Computed values

Formula, Space group, Case, Theory, Remark, Result, measured
4H-Ge, P63/mmc, +2.25% biaxial strain in the (0001) plane, CHGNet 0.3.0 (machine-learned potential), -, mean atomic volume 24.0 A^3/atom, "unstrained Ge (Fd-3m): volume = 22.64 Å³/atom (298 K, diffraction)"
cubic NbCoSn, No. 216, under biaxial strain of -1.5% in the (001) plane, DFT-PBEsol, -, calculated energy band gap 0.99 eV, -
rhombohedral Sb2Se2Te, No. 160, under biaxial strain of +3% in the (0001) plane, PET-MAD-S 1.6+D3(BJ) (machine-learned potential), -, lowest q = 0 optical phonon frequency ν_opt (minus sign if imaginary) 45.12 cm^-1, -
Heusler TaRu2Al, No. 225, -, AM05+SOC, -, calculated energy band gap 0.00 eV, -
HfGe2SiO8, P2/m, -, DFT-PBEsol, -, electron band mass 0.38 m₀, -
cubic La2ZnHfO6, No. 225, -, MACE-MPA-0 (machine-learned potential), -, formation energy per atom -3.04 eV/atom, -
orthorhombic MoWO5, No. 63, -, PET-OMAD-S (machine-learned potential), -, Hill-averaged shear modulus GH 55.50 GPa; VRH Young's modulus 147.9 GPa; Γ-point frequency of the computational cell's topmost phonon branch 945.2 cm^-1; relative energy vs. I4mm ordering 34.11 meV atom⁻¹, -
hexagonal BN, No. 187, "+3% strain along [11-20], no Poisson relaxation", GFN1-xTB (tight binding), -, strain-induced change in total energy 20.52 meV atom⁻¹; axial stress under uniaxial loading (tensile positive) 22.97 GPa, -
trigonal Mg3P2, No. 164, -, DFT-PBE, -, harmonic average of the effective mass of holes over crystal directions 0.265 m₀, -
cubic Zn4OsN4, No. 215, -, DFT-PBE, doubtful: it includes the strain energy of another functional's geometry, formation energy per atom 0.55 eV/atom, -
hexagonal Tl3ClBr2, No. 187, under biaxial strain of +1.2% in the (0001) plane, DFT-PBE, -, harmonic average of the effective mass of holes over crystal directions 0.442 m₀; strain-induced change in total energy 0.622 meV atom⁻¹; mean biaxial stress (tension positive) 0.252 GPa, -
monoclinic ZrHfSiO6, No. 3, uniaxially strained by +4.5% along [010], DFT-PBEsol, -, distance from Si to its farthest first-shell neighbor 1.634 angstrom; average transverse strain -2.001 %, -
hexagonal HfNbN2, No. 187, -, DFT-PBE, -, mean atomic volume 11.2 A^3/atom, -
monoclinic MgBeSe4, No. 14, -, DFT-PBE, -, Se-site bond length averaged over the 4 nearest neighbours 2.564 angstrom, -
monoclinic Mn2AlSb, No. 4, uniaxially strained by +1% along [001], DFT-PBE, -, magnetic moment 1.05 μB per atom, -
Cd2SnMgO4, P4mm, at 10 GPa, DFT-PBE, -, volumetric strain -15.08 %, -
rhombohedral MnHgTe2, No. 160, -, DFT-PBEsol, not the ground state, Fermi velocity averaged over the Fermi surface 2.729 10⁵ m/s; maximum site-projected spin moment 4.214 Bohr magnetons, -
hexagonal La7Ir3, No. 186, -, optB86b-vdW, -, calculated energy band gap 0.00 eV, "band gap = 0 eV (a metal, no gap)"
hexagonal SnSSe, No. 186, "(0001)-plane biaxial strain: +1.5%, cell clamped out of plane", PBE+D3(BJ), -, strain-induced change in total energy 4.554 meV atom⁻¹; mean biaxial stress (tension positive) 1.987 GPa, -
monoclinic Pb6CdZnSe8, No. 10, -, DFT-PBE, -, mean atomic volume 27.9 A^3/atom, -
tetragonal LaTaO4, No. 115, -, DFT-PBEsol, -, formation energy per atom -3.02 eV/atom, -
ZnO, F-43m, -4.5% biaxial strain in the (110) plane, DFT (LDA), without LO-TO splitting, highest optical phonon frequency at Γ 484 cm^-1, "unstrained ZnO (P63mc): highest zone-centre phonon = 551.7 cm⁻¹ (single crystal, 10 K, inelastic neutron scattering)"
ScHf2TaO8, I-4, +3% biaxial strain in the (001) plane, DFT-PBEsol, doubtful, minimum distance from Sc to its nearest neighbors 2.133 angstrom; distance from Sc to its farthest first-shell neighbor 2.133 angstrom, -
Ge2SeTe, P3m1, +1.5% uniaxial strain along [11-20], DFT-PBEsol, -, average transverse strain -0.461 %, -